Simulation summary

PET-OMat-S (machine-learned potential) predicts that GeRu4V (P-6) has a formation enthalpy of 0.1 eV per atom.
MACE-MPA-0 (machine-learned potential) gives SrFePbBi (I4/mmm) (remark: not the ground state) a softest optical mode frequency at q = 0 (negative if unstable) of -48.17 cm-1.
DFT-PBEsol gives Pb8S3Se5 (Pm) (+1.6% biaxial strain in the (001) plane, other dimensions held) a directional harmonic mean hole mass ⟨1/mh*⟩⁻¹ of 0.137 mₑ.
LAK predicts that As2AuMnSr (I-4m2) has a total magnetic moment per atom of 0.8 Bohr magnetons per atom.
PBE+D3(BJ) gives tungsten disulphide (WS2) (P6_3/mmc) ((0001) in-plane biaxial strain of +1.2%) a strain perpendicular to the (0001) plane of -0.389 %.
DFT-PBE predicts that rhombohedral antimony has a theoretical density of 6.364 g/cm3, a ⟨dNN⟩ of 2.954 Å, a length of lattice vector a of 4.379 Å, a unit-cell parameter c of 11.48 Å and an average Sb-site bond length (3 nearest neighbors) of 2.954 Å. Experiment gives it a density of 6.697 g/cm³ (hex) and a = 4.307, c = 11.273 Å (trigonal).
GW (G₀W₀@PBEsol) predicts that Ca3CdO4 (Cmmm) (-0.5% strain applied along the [100] axis) has a calculated energy gap of 4.2 eV.
DFT-PBE predicts that Ga2Ni9V (P4/mmm) has a maximum local spin moment of 0.000 Bohr magnetons.
DFT-PBEsol gives BiLiSeTe (Pmn2_1) (+2% strain applied along the [001] axis) a V/N of 27 Å³ per atom.
DFT (LDA) gives CdPb2S2Se (P3m1) a softest optical mode frequency at q = 0 (negative if unstable) of 51.98 cm-1.
DFT-HSE06 gives CaHfO6SrTi (Pmm2) a calculated energy gap of 4.4 eV.
DFT-PBEsol gives Fe2Ta (Fd-3m) a bulk modulus K of 200 GPa.
DFT (LDA) predicts that Se2Te2TiW (P3m1) has a density of states within about 0.2 eV of the Fermi energy of 0.401 states/eV per atom.
DFT-PBE gives AuCe4Cu2Pd (Pmmm) a density of states within about 0.2 eV of the Fermi energy of 2.337 states/eV per atom.
DFT-PBE predicts that BiLi2SbTe4 (Pmma) has a theoretical density of 5.990 g/cm3, a ⟨dNN⟩ of 3.022 Å, a length of lattice vector a of 6.234 Å, a cell length b of 6.081 Å, a unit-cell parameter c of 12.51 Å and an average Te-site bond length (6 nearest neighbors) of 3.096 Å.
DFT-HSE06 gives GeSi3O8 (Immm) a calculated energy gap of 5.8 eV.
DFT-PBEsol gives Li2S4SnSr (I-42m) (at 3 GPa) (remark: without LO-TO splitting) an ω_max(Γ) of 414 cm-1.
DFT-PBE predicts that N3Ti2Zr (Immm) has a density of states within about 0.2 eV of the Fermi energy of 0.427 states/eV per atom.
DFT-PBEsol gives ordered GeS1.5Se0.5 (Imm2) a V/N of 20 Å³ per atom.
SevenNet-l3i5 (machine-learned potential) gives KNaBi2Hf4O12 (Pmm2) (+1% biaxial strain in the (100) plane) a V/N of 14 Å³ per atom.
DFT-PBEsol predicts that YLuO3 (P63/mmc) (-3.6% uniaxial strain along [0001]) has a V/N of 14 Å³ per atom.
DFT-PBE gives Bi2NiTb (P6/mmm) a V/N of 25 Å³ per atom.
DFT-PBE predicts that Mo3NbTa3W (Cmm2) (+1% equibiaxial strain in (001), other strain components zero) has a density of states within about 0.2 eV of the Fermi energy of 0.733 states/eV per atom, a strain energy of 4.506 meV per atom and a mean in-plane normal stress in the tension-positive convention of 4.783 GPa.
DFT-PBE gives rock-salt KCl (Fm-3m) a theoretical density of 1.905 g/cm3, a ⟨dNN⟩ of 3.191 Å, a length of lattice vector a of 6.382 Å and an average K-site bond length (6 nearest neighbors) of 3.191 Å. When it is measured, the density is 1984 kg/m³ (sylvine) and a = 6.293 Å (diffraction).